Crystal & Symmetry & Case & Functional & Remark & Result & measured \\
\hline
rutile GeO$_2$ & - & temperature: 900, bands: hse06, doping: 21 & Boltzmann transport at a constant relaxation time (r2SCAN's bands fitted to HSE06's, with spin-orbit coupling) & - & p-type PF_max (900 K, τ = 10 fs) 25.0 μW/(cm K²); maximum p-type power factor along the best axis at 900 K (τ = 10 fs) 25.8 μW/(cm K²); p-type power factor anisotropy at 900 K (best-axis peak over worst-axis value at the same doping) 1.0 & - \\
GaGeO3 & P-31m & - & ensemble Monte Carlo (on r2SCAN's valleys corrected by HSE06) & - & transient electron drift velocity averaged over the initial 50 nm at 100 kV/cm 1.44 10⁷ cm/s; electron drift velocity at 100 kV/cm 1.53 10⁷ cm/s & - \\
ZrSiO$_4$ & I4$_1$/amd, No. 141 & - & r2SCAN+rVV10 & - & volume per atom 10.9 A^3/atom & volume = 10.94 Å³/atom (diffraction) \\
MgZr$_3$N & Pm$\bar{3}$m, No. 221 & - & DFT (r2SCAN) & - & magnetization M 0.00 Bohr magnetons per atom & - \\
Tl2Cu2SnS4 & Ibam & - & r2SCAN+rVV10 & - & theoretical VBM–CBM gap 0.37 eV & band gap = 1.4 eV (powder) \\
Nd$_5$Bi$_4$Te & I4/m, No. 87 & - & r2SCAN+rVV10 & 4f moments left out & magnetization M 0.00 Bohr magnetons per atom & - \\
Sr$_4$SnN$_4$ & P$\bar{1}$, No. 2 & (110) face & DFT (r2SCAN) & perhaps lowered by a distortion & surface energy 0.82 J/m^2 & - \\
NaAgGa$_2$O$_4$ & I$\bar{4}$, No. 82 & - & r2SCANh & - & magnetization M 0.00 Bohr magnetons per atom & - \\
PbSiTeO6 & P312 & - & DFT (r2SCAN) & - & κ$_{lat}$ along the a axis at 300 K from the phonon Boltzmann equation in r2SCAN 6.98 W/m·K; b-axis lattice thermal conductivity at 300 K from the Boltzmann transport equation with r2SCAN 6.98 W/m·K; κ$_L$ along c at 300 K (r2SCAN-BTE) 2.64 W/m·K; phonon MFP at 50% of cumulative κ$_L$ at 300 K from the Boltzmann transport equation with r2SCAN 13.2 nm; directionally averaged lattice thermal conductivity κ$_l$ at 300 K for a monoisotopic composition (Peierls–Boltzmann equation, r2SCAN) 5.60 W/m·K; proportion of heat-carrying phonon scattering due to four-phonon interactions in an r2SCAN BTE calculation at 300 K 13.6 % & - \\
orthorhombic InVO$_4$ & - & temperature: 300, grain: 20, mass of: In, mass: 24.3 & Boltzmann equation in the hybrid HSE06, with In's mass set to 24.3 & - & ⟨κ$_l$⟩ (300 K, BTE, HSE06, one element assigned a different mass) 15.04 W/m·K; κ$_L$ along the highest-κ$_L$ direction with one element's mass modified (BTE, HSE06, 300 K) 18.60 W/m·K; phonon thermal conductivity κ$_{ph}$ in the lowest-κ direction at 300 K, from the Boltzmann equation with the HSE06 hybrid functional and a modified mass for one element 13.16 W/m·K; ratio of maximum to minimum directional lattice thermal conductivity at 300 K from the Boltzmann transport equation with HSE06 and a modified atomic mass for one element 1.41; HSE06-BTE mean phonon thermal conductivity κ$_{ph}$ at 300 K with no isotope disorder and the mass of one element substituted 15.05 W/m·K; average fractional linewidth Γ/ω at T = 300 K from the HSE06 phonon BTE with a fictitious mass for one atomic species 1.35 % & - \\
AgVOF$_4$ & P2$_1$/c, No. 14 & - & r2SCAN+rVV10 & - & modulus of rigidity (G) 17 GPa; elastic modulus 44 GPa & - \\
TmIr$_2$P$_2$ & P4/nmm, No. 129 & - & DFT (r2SCAN) & - & E$_f$ -1.07 eV per atom & - \\
La$_8$Sn$_5$Te & I$\bar{4}$, No. 82 & - & DFT (r2SCAN) & the magnetic order is undecided & maximum local magnetic moment 0.11 Bohr magnetons; volume magnetization μ$_{0M}$ 0.05 T; magnitude of the spin polarisation P at the Fermi energy 47 %; E(lowest non-FM order) − E(FM) 2 meV per magnetic atom & - \\
CdI2-type TiTe$_2$ & - & - & the Boltzmann equation for a metal (on r2SCAN's electron-phonon coupling, with PBEsol's spin-orbit correction) & - & electron λ$_{mfp}$ (300 K, r2SCAN, any SOC correction applied) 4.0 nm; ρ$_{ph}$(300 K) from r2SCAN with any SOC correction 93.20 μΩ·cm; r2SCAN resistivity of a square wire of width 8 nm at 300 K, including any spin-orbit correction 88.3 μΩ·cm; τ$_{Drude}$ (300 K, r2SCAN, SOC-corrected where applicable) 10.4 fs; resistivity anisotropy ρ$_{max}$/ρ$_{min}$ 10.04; electron-phonon resistivity at 300 K along the direction of highest conductivity 65.23 μΩ·cm & - \\
Fe$_5$Ir$_3$ & Cmmm, No. 65 & (112) face & r2SCAN+rVV10 & - & work function 4.60 eV & - \\
NaCaP & F-43m & (111) surface & DFT (r2SCAN) & may be polar & surface energy 0.61 J/m^2 & - \\
CrTi$_2$O$_5$ & P$\bar{1}$, No. 2 & temperature: 600, mass of: Ti, mass: 125.0 & Boltzmann equation in r2SCAN+U, with Ti's mass set to 125 & without scattering by spins & κ$_{lat}$,b(600 K) from r²SCAN+U BTE calculations with the mass of one atomic species changed 5.46 W/m·K; c-axis lattice thermal conductivity at 600 K from the Boltzmann transport equation in r2SCAN+U with the atomic mass of one element modified 5.52 W/m·K & - \\
ThRhSn & P-62m & - & DFT (r2SCAN) & - & volume per atom 22.6 A^3/atom & - \\
CsYO$_2$ & P6$_3$/mmc, No. 194 & - & r2SCANh, of the electrons alone, at long wavelengths & - & refractive index anisotropy (Δn) 0.040; index of refraction (n) 1.916 & - \\
LiPd$_4$Bi & C2/m, No. 12 & - & DFT (r2SCAN) & - & volume per atom 16.2 A^3/atom & - \\
Zn$_2$Ni$_3$SbO$_8$ & R$\bar{3}$m, No. 166 & - & DFT (r2SCAN) & - & volume per atom 10.7 A^3/atom & - \\
Pb$_2$Ti$_3$O$_8$ & Cm, No. 8 & - & r2SCAN, of the electrons alone, at long wavelengths & - & refractive index anisotropy (Δn) 0.099; index of refraction (n) 2.522 & - \\
MgTiF$_6$ & R$\bar{3}$, No. 148 & - & G0W0@r2SCAN & - & offset of the lowest direct bandgap above the fundamental bandgap in one-shot GW before excitonic corrections 0.01 eV & - \\
Y5Hf3N8 & R-3m & - & DFT (r2SCAN) & - & volume per atom 13.3 A^3/atom & - \\